rhombohedral SrPtAuIn (R3m), V_{Pt}^×, relative to the pure elements, supercell of 32 atoms
functional: MS-PBEl
remark: doubtful: it includes the strain energy of another functional's geometry
E_f: 0.78 eV

orthorhombic Zr5Ti3N8 (Cmm2), Ta_{Zr} (site 1 of 4), substitution level 1/10
functional: HSE06
N(E) within ~0.4 eV of EF: 0.307 states/eV per atom

tetragonal Pb4SnSeTe4 (I4mm), (110) surface plane, 9.5 Å thick film
functional: PBEsol
E_vac − E_CBM: 3.87 eV

Fe4Ge (I4/m)
functional: r2SCAN
N(E) within ~0.2 eV of EF: 0.544 states/eV per atom
spin polarisation in the vicinity of the Fermi level: -29.99 %
maximum site-projected spin moment: 2.508 μB

rhombohedral GaS (R-3m), Bi_{S}, substitution level 1/26
functional: HSE06+D3(BJ)
theoretical widest gap in the density of states around EF: 1.983 eV
theoretical E_LUMO − E_HOMO: 0.000 eV
lab value: GaS (3-layer polytype, R-3m): band gap 2.55 eV (film, room-temperature photoluminescence)

rhombohedral Mg2GaIn3O8 (R3m)
functional: LAK
remark: doubtful: it includes the strain energy of another functional's geometry
E_f: -2.28 eV per atom

monoclinic BaSnNb2O8 (C2/m), (110) surface plane, 10.0 Å thick film
functional: r2SCAN
E_vac − E_CBM: 2.51 eV

tetragonal Ti5Fe4Ga (P4/mmm)
functional: LDA
remark: doubtful: it includes the strain energy of another functional's geometry
E_f: -0.42 eV per atom

orthorhombic Nb3WMo8 (Immm), (001) surface plane, 9.5 Å thick film
functional: HSEsol
vacuum work function: 4.14 eV

hexagonal Ba2Sr3Ga5Sn (P-6m2), Sb_{Sn}, substitution level 1/4
functional: r2SCAN
unit cell dimension a: 5.858 Å
unit-cell parameter c: 10.69 Å
average distance from the impurity site to the 5 nearest atoms: 3.454 Å
change in average atomic volume: -0.127 %

hexagonal CaYPt4In2 (P-6m2), Ca_{i}^×, 32-site supercell
functional: r2SCAN
displacement d_max of the most displaced host atom: 2.066 Å

V13W3 (Amm2), Nb substituting for W (next to 12 V and 2 W), 1 in 6
functional: HSE06
remark: doubtful: it includes the strain energy of another functional's geometry
substitutional energy: 0.49 eV

rhombohedral Cs3PS3 (R3m), Li_{i}^×, relative to the pure elements, supercell of 56 atoms
functional: HSE06
E_f: 0.18 eV

Sc2TiB6 (P-31m)
functional: LDA
N(E) within ~0.4 eV of EF: 0.273 states/eV per atom

TiMn2 (Fd-3m), neutral He interstitial, 24-atom cell
functional: PBEsol+DMFT
maximum dynamically screened moment of a d shell in the paramagnetic state: 0.986 μB
largest instantaneous d-shell moment m_inst: 2.260 μB

hexagonal Ti5Sn3 (P63/mcm), Mn_{Ti} (15-fold site), substitution level 1/20
functional: r2SCAN
substitutional energy: 0.74 eV

trigonal Mg4Pd2Ag3 (P-3m1), (10-10) surface plane, 7.8 Å thick film
functional: PBEsol
vacuum work function: 4.07 eV

triclinic La6As3TeSe2 (P-1)
functional: r2SCAN
unit cell dimension a: 4.384 Å
b lattice parameter: 8.832 Å
unit-cell parameter c: 9.856 Å

rhombohedral BaMoF6 (R-3m), (11-20) surface plane, 3.7 Å thick film
functional: BEEF-vdW
IP: 5.38 eV

Ti2Se (C2/m), (001) surface, 9.1 Å film
functional: PBEsol
vacuum work function: 3.48 eV

monoclinic Nb3Al8 (C2/m), (100) surface plane, 13.8 Å thick film
functional: vdW-DF2
N(E) within ~0.2 eV of EF: 0.392 states/eV per atom

TiSnS3Se (Imm2)
functional: mBEEF
remark: doubtful: the gap is so narrow that the bands may be crossed or inverted
theoretical lowest direct bandgap: 0.095 eV

orthorhombic VSe (Cmcm), Nb_{V}, substitution level 1/16
functional: PBEsol
remark: doubtful
net μ_spin per cell: 0.148 μB
maximum site-projected spin moment: 2.028 μB

CdZnS2 (Pmn21), (100) surface, 7.9 Å film
functional: vdW-DF-C09
IP: 6.18 eV

GdCuO3 (Pnma)
functional: HISS
theoretical energy band gap: 2.05 eV

Li4Sr4BiSb3 (I4mm)
functional: PET-MAD-S 1.6 (machine-learned potential)
GH: 27.16 GPa
VRH-averaged elastic modulus E: 64.11 GPa
highest Γ-point phonon frequency of the simulation cell: 350.8 1/cm
LiSrBi–LiSrSb mixing energy (P4/nmm endmembers as reference): 0.827 meV atom⁻¹
Poisson's ratio (Hill): 0.180
polycrystalline longitudinal elastic wave velocity vl: 3.852 km s⁻¹

A15 Ti3Ir (Pm-3n), Au_{Ir}, substitution level 1/8
functional: N12
N(E) within ~0.4 eV of EF: 1.345 states/eV per atom

rhombohedral Ta2V3Mo (R-3m)
functional: r2SCAN
mean atomic volume: 15.4 Å3/atom

tetragonal CeCoGeH (P4/nmm), (101) surface plane, 10.4 Å thick film
functional: HISS
vacuum work function: 4.08 eV

tetragonal Na2AgCl3 (I4/mmm), (110) surface plane, 11.1 Å thick film
functional: N12-SX
theoretical lowest direct bandgap: 4.098 eV

orthorhombic Fe3O4 (Amm2)
functional: r2SCAN+rVV10
N(E) within ~0.4 eV of EF: 0.294 states/eV per atom
maximum site-projected spin moment: 3.800 μB
lab value: Fe3O4 (Fd-3m): ordered moment 3.6 μB (single crystal, for Fe, 298 K, B (octahedral) site, possibly 1.2% Ti, room temperature uncertain)

monoclinic Sr6Co2C6P5N (Pm)
functional: r2SCAN
remark: doubtful
hole effective mass mh* harmonically averaged over directions: 1.081 m_0